First-principles data

With HSE06, we obtain for indium gallium aluminum antimonide (InGa2AlSb4) [P-42m] a calculated widest gap near the Fermi level of 0.769 eV and a calculated gap between filled and empty levels of 0.769 eV.

Calculations on Cs2TlVSe4 [I-42m] with r2SCAN yield a calculated widest gap near the Fermi level of 1.855 eV and a calculated gap between filled and empty levels of 1.855 eV.

With HISS, we obtain for a phosphorus dopant on an antimony site in KBi2SbO6 [R3] (on 1 of 4 sublattice sites) (remark: doubtful: the cells may differ in a second way, such as a distortion that only some of them made, so their differences needn't come from the stated change) a calculated widest gap near the Fermi level of 4.657 eV and a calculated gap between filled and empty levels of 4.657 eV.

With BEEF-vdW, we obtain for Mg substituting for Tl in TlCuPSe3 [P21/c] (1 in 8) (remark: doubtful: a missing or small moment may come from starting with too little spin, or none) a calculated widest gap near the Fermi level of 1.187 eV and a calculated gap between filled and empty levels of 0.000 eV.

With r2SCAN, we obtain for Ag substituting for Cd (site 2 of 3) in MgCd7S8 [P3m1] (1 in 14) (remark: doubtful: the moment doesn't fit the electron count, so bands are partly filled on this k-mesh) a calculated widest gap near the Fermi level of 1.535 eV and a calculated gap between filled and empty levels of 0.000 eV.

With HSE06, we obtain for Ca4N2Se [Cmcm] a calculated widest gap near the Fermi level of 1.743 eV and a calculated gap between filled and empty levels of 1.743 eV.

Calculations on Sr substituting for La in LaSc3O6 [R3] (1 in 4) with MS0 yield a calculated widest gap near the Fermi level of 4.949 eV and a calculated gap between filled and empty levels of 0.000 eV.

With PBEsol, we obtain for a nitrogen dopant on an oxygen site (next to 1 W) in tungsten oxide (WO3) [P63cm] (on 1 of 18 sublattice sites) (remark: doubtful) a calculated widest gap near the Fermi level of 0.961 eV. When undoped WO3 (phase not stated) is measured, the band gap is 2.8 eV (indirect, approximate).

With HISS, we obtain for AgGaBr2I2 [P1] a calculated widest gap near the Fermi level of 4.154 eV and a calculated gap between filled and empty levels of 4.154 eV.

Calculations on an aluminum dopant on a zinc site in strontium zinc phosphide (SrZn2P2) [P-3m1] (on 1 of 12 sublattice sites) with AM05 yield a calculated widest gap near the Fermi level of 0.709 eV and a calculated gap between filled and empty levels of 0.000 eV. In experiments on SrZn2P2 (P-3m1), the optical gap is 1.7 eV (an indirect gap, at an unstated temperature, from a diffuse-reflectance Tauc plot, on a powder).

Calculations on a neutral tellurium vacancy (site 1 of 3) in W3MoSe2Te6 [P-6m2] (supercell of 36 atoms) with HISS+SOC yield a calculated widest gap near the Fermi level of 0.487 eV and a calculated gap between filled and empty levels of 0.487 eV.

Calculations on a gallium dopant on an aluminum site in MgAlNO [Pca21] (x_Ga = 12.5%) with DD-PBE0 yield a calculated widest gap near the Fermi level of 5.248 eV and a calculated gap between filled and empty levels of 5.248 eV.

Calculations on a neutral selenium vacancy (site 1 of 3) in Na4MgSi2Se6 [C2] (supercell of 26 atoms) with DD-r²SCANH yield a calculated widest gap near the Fermi level of 3.482 eV and a calculated gap between filled and empty levels of 3.482 eV. When undoped Na4MgSi2Se6 (C2) is measured, the band gap is 2.85 eV (UV-vis-NIR diffuse reflectance).

Calculations on Cs2HfBrI5 [I4mm] with v2-sregTM yield a calculated widest gap near the Fermi level of 2.279 eV and a calculated gap between filled and empty levels of 2.279 eV.

Calculations on Zn2GeSiN4 [I-4] with DD-RSH-CAM yield a calculated widest gap near the Fermi level of 4.584 eV and a calculated gap between filled and empty levels of 4.584 eV.

With HSE06, we obtain for a sheet of As2O3 a calculated widest gap near the Fermi level of 5.094 eV and a calculated gap between filled and empty levels of 5.094 eV.